Compound  Symmetry  Case  Theory  Remark  Result  expt.
Ni3Ga2Zn  P-3m1  -  HSE  without LO-TO splitting  maximum zone-center phonon frequency (no LO-TO splitting) 233 1/cm  -
CuAsS2  Pnma  -  GGA-PBEsol  -  E_form -0.22 eV atom⁻¹  -
Ba3PtAu2As3  R32  -  HSE  -  isotropic aggregate VP 3.510 km/s; polycrystalline transverse sound velocity 1.954 km/s; Debye temperature from elastic constants 215.7 K  -
Cu2S  C2/m  -  HSE06+D3(BJ)  -  atomic volume 13.9 Å^3/atom  Cu2S (P43212): volume 15.02 Å³/atom (diffraction)
ZnZrN2  I-42d  -  TASK  -  calculated Eg (direct) 3.299 eV  -
Rh3P3I5Br  P31m  -  PET-MAD-S 1.6+D3(BJ) (machine-learned potential)  without LO-TO splitting  maximum zone-center phonon frequency (no LO-TO splitting) 431 1/cm  -
CaZnGe2  R-3m  -  DFT-LDA  -  E_form -0.27 eV atom⁻¹  -
CsMgAgTe2  Cmme  -  SevenNet-0 (machine-learned potential)  without LO-TO splitting  maximum zone-center phonon frequency (no LO-TO splitting) 255 1/cm  -
γ-MoC  -  -1% (0001) biaxial strain  TM  -  calculated energy gap 0.00 eV  unstrained MoC (phase not stated): band gap 0 eV (a metal, no gap)
CGe2Si5  Pmm2  -  GGA-PBEsol  -  DOS within ~0.2 eV of EF 0.080 states/eV per atom  -
Ag2LiInBr2Cl4  P1  -  r²SCAN  doubtful  reciprocal of the direction-averaged inverse hole effective mass 1.595 m_0  -
TaSi  Pnma  uniaxially strained by +1% along [001]  HSE  -  DOS within ~0.2 eV of EF 0.400 states/eV per atom; energy difference ΔE with respect to the unstrained lattice 1.628 meV per atom; axial stress under uniaxial loading (tensile positive) 3.410 GPa  -
CdZn3Se4  P-4m2  +0.75% (110) biaxial strain  PBEsol+U  -  atomic volume 23.6 Å^3/atom  -
Ba4YLu3O10  C2  -  MACE-MPA-0 (machine-learned potential)  -  polycrystalline transverse sound velocity 2.494 km/s; Debye temperature from elastic constants 314.0 K  -
Zn3SSe2  Immm  -  PET-OMat-S (machine-learned potential)  -  atomic volume 18.5 Å^3/atom  -
MgMoN2  P63/mmc  +2% uniaxial deformation along [0001], cell otherwise fixed  BEEF-vdW  -  calculated Eg (direct) 1.696 eV  -
TiNiGa  I4mm  -  HSE  -  calculated energy gap 0.00 eV  -
GeAsSe  Pnna  +2.25% uniaxial strain along [010]  rVV10  -  lowest zone-centre optic mode frequency (negative when imaginary) 22.25 1/cm  -
Ca4N2HCl  R-3m  -  r²SCAN  -  atomic volume 17.4 Å^3/atom  -
BaWF6  Fm-3m  -  PET-MAD-S 1.6 (machine-learned potential)  -  lowest zone-centre optic mode frequency (negative when imaginary) 58.19 1/cm  -
CaLaNi2Si4  Amm2  -  PET-MAD-S 1.6 (machine-learned potential)  -  lowest zone-centre optic mode frequency (negative when imaginary) 86.15 1/cm  -
RbBrF2  P63/mmc  shear strain of +2.25% between the [0001] and [1-100] directions  r²SCAN  -  energy difference ΔE with respect to the unstrained lattice -0.064 meV per atom; stress in shear -0.029 GPa  -
Al5P4As  Imm2  -  PET-OMat-S+D3(BJ) (machine-learned potential)  -  E_form -0.54 eV atom⁻¹  -
SrCaTi2N4  P4mm  -  LDA (VWN)  -  calculated energy gap 0.71 eV  -
Ba4S3Se  Pm-3m  -  WC  -  calculated energy gap 2.05 eV  -
Ag2HgBr2I2  P1  +0.75% (010) biaxial strain  AM05  -  atomic volume 35.1 Å^3/atom  -
CaBr2  R-3m  -  HSE06+BSE  doubtful: the reference from which the result counts may be unsound  Eb^exc of the direct-exciton ground state 0.615 eV  -
RuRh4Ti5  P4/mmm  -  LDA (VWN)  -  DOS within ~0.2 eV of EF 1.217 states/eV per atom  -
BaScGeF  P4/nmm  -  r²SCAN  -  density 4.487 g/cm³; mean NN distance 2.703 angstrom; lattice parameter a 4.669 angstrom; lattice constant c 9.300 angstrom; mean Sc-site bond distance (CN = 4) 2.720 angstrom  -
Be2Mg2OTe3  P-4m2  -  HSE  -  calculated Eg (direct) 1.877 eV  -
Ca2MgO3  Immm  at 4.5 GPa  r²SCAN  -  lattice parameter a 3.201 angstrom; b-axis lattice constant 4.621 angstrom; lattice constant c 9.692 angstrom; density 3.532 g/cm³; mean NN distance 2.220 angstrom; minimum distance from O to its nearest neighbors 2.169 angstrom  -
TaCo2As2  P-3m1  constrained to the TaCo2P2 lattice  GGA-PBEsol  -  lowest zone-centre optic mode frequency (negative when imaginary) 164.1 1/cm  -